We ran r2SCAN+SOC on AlAg8 (I4/mmm) (+3% biaxial strain in (110), no Poisson relaxation) and found that its near-Fermi-level density of states (DOS, window half-width ≈ 0.2 eV) is 0.274 states/eV per atom, its strain energy per atom is 19.59 meV/atom and its half-trace of the in-plane stress tensor (compression negative) is 5.608 GPa.
When RaS2 (C2/c) (-0.8% isotropic strain within the (001) plane) is calculated with DFT-HSE06, the atomic volume is 31.7 Å³ per atom.
When Ga2CS (P-4m2) is calculated with PET-OMAD-S+D3(BJ) (machine-learned potential), the G_VRH is 63.84 GPa, the modulus of elasticity (Hill average) is 161.2 GPa, the elastic modulus C11 is 241.4 GPa, the elastic modulus C12 is 24.93 GPa, the elastic modulus C13 is 76.27 GPa and the elastic modulus C33 is 183.1 GPa.
We ran EAM (force field) on Ag4PtCu (C2/m) (remark: without LO-TO splitting) and found that its highest Γ-point phonon frequency is 204 cm-1.
When Co2Sr3O6 (I4/mmm) is calculated with PBEsol+DMFT, the computed energy band gap is 1.17 eV.
When Cr2NbC2 (R-3m) is calculated with DFT-HSE06, the near-Fermi-level density of states (DOS, window half-width ≈ 0.2 eV) is 0.680 states/eV per atom.
When CoNi5 (P4/mmm) is calculated with MEAM (force field), the wavenumber of the lowest-lying optical phonon at the Brillouin zone centre (negative if imaginary) is 109.7 cm-1.
We ran DFT-HSE06 on Zn2GeTe4 (I-42m) (+1.5% strain applied along the [100] axis) and found that its unit cell dimension c is 11.47 Å, its volumetric mass density is 5.366 g/cm³, its average nearest-neighbour interatomic distance is 2.619 Å, its minimum first-shell distance around Zn is 2.669 Å, its d_max from Zn to its first coordination shell is 2.671 Å and its average strain perpendicular to the loading direction is -0.397 %.
When AlZn2Ba2 (Immm) is calculated with DFT-r2SCAN (remark: without LO-TO splitting), the highest Γ-point phonon frequency is 303 cm-1.
When BaAg2Se2 (P-3m1) is calculated with vdW-DF2, the atomic volume is 30.0 Å³ per atom.
When BaCaBeN2 (Cmcm) is calculated with PET-OMAD-S (machine-learned potential), the Γ-point frequency of the computational cell's topmost phonon branch is 1211 cm-1.
We ran DFT-r2SCAN on SnSi2 (I-4m2) (remark: without LO-TO splitting) and found that its highest Γ-point phonon frequency is 444 cm-1.
When HfBa2S2Te2 (I4/mmm) is calculated with DFT (LDA), the atomic volume is 29.1 Å³ per atom.
When AlRuMo6C4 (P-6m2) (using the Ti6RuAlC4 cell parameters) is calculated with LAK, the near-Fermi-level density of states (DOS, window half-width ≈ 0.4 eV) is 0.639 states/eV per atom.
We ran r2SCAN+D3(BJ) on CuIn (P63/mmc) (+3% uniaxial strain along [1-100]) and found that its atomic volume is 18.3 Å³ per atom.
We ran r2SCAN-L on Si4CGe3 (P-4m2) and found that its computed energy band gap is 0.00 eV.
When MgIn2S2Te2 (C2) is calculated with mBJ (remark: doubtful), the hole eff. mass (directional harmonic avg.) is 0.493 mₑ.
When NiHf (P4/nmm) is calculated with DFT-PBEsol, the near-Fermi-level density of states (DOS, window half-width ≈ 0.2 eV) is 1.153 states/eV per atom and the average Fermi velocity is 2.009 10⁵ m/s.
When Al5AsSb4 (I-4) is calculated with HLE17, the me* is 0.10 mₑ.
Measurements on CuV2O6 (triclinic, P-1) find an ordered moment of 0.7 μB (for Cu, 0 K, powder neutron diffraction with NMR extrapolation). When brannerite-type copper metavanadate (C2/m) is calculated with DFT-PBEsol, the largest local magnetic moment (spin contribution) is 0.575 μB.
When Sr2STe (R-3m) is calculated with M06-SX, the computed energy band gap is 2.38 eV.
When Sn2Pb2S3Se (R3m) is calculated with DFT-r2SCAN, the formation enthalpy is -0.55 eV atom⁻¹.
We ran DFT-PBEsol on Al4As2PSb (I-4) and found that its polycrystalline transverse sound velocity is 3.230 km s⁻¹ and its Debye characteristic temperature from elastic data is 373.0 K.
When Pb3Pt5 (Cmmm) (using the Rh5Pb3 cell parameters) is calculated with DFT-PBEsol (remark: without LO-TO splitting), the highest Γ-point phonon frequency is 176 cm-1.
When PbTlTeCl (R3m) is calculated with WC, the hole eff. mass (directional harmonic avg.) is 0.449 mₑ.
When Ga6InP7 (I-4m2) is calculated with HISS, the computed Eg (direct) is 2.475 eV.
When ZnCd5 (P-6m2) (using the Mg5Zn cell parameters) is calculated with DFT-r2SCAN, the average nearest-neighbour interatomic distance is 3.006 Å and the ⟨d⟩ from the Cd site to its 12 NNs is 3.122 Å.
We ran DFT-r2SCAN on PtSn2Se6 (P-31m) (remark: doubtful: it includes the strain energy of another functional's geometry) and found that its formation enthalpy is -0.46 eV atom⁻¹.
When magnesium selenide (P42/mnm) (shear strain of +2.25% between the [001] and [110] directions) is calculated with DFT-PBEsol, the strain energy per atom is 0.539 meV/atom and the τ_shear is 0.283 GPa.
When Nb5Hf2 (R-3m) is calculated with SevenNet-l3i5 (machine-learned potential) (remark: doubtful: it relaxed to a cell whose proportions differ from the given one's by over 8%), the formation enthalpy is 0.05 eV atom⁻¹.
When Al4Sb3Se (Pmm2) is calculated with r2SCAN+SOC, the computed energy band gap is 0.00 eV.
When HfSnSiGeO7 (P1) is calculated with DFT-HSE06, the length of lattice vector a is 4.755 Å, the b lattice parameter is 5.617 Å, the unit cell dimension c is 5.661 Å, the volumetric mass density is 5.824 g/cm³ and the average nearest-neighbour interatomic distance is 1.764 Å.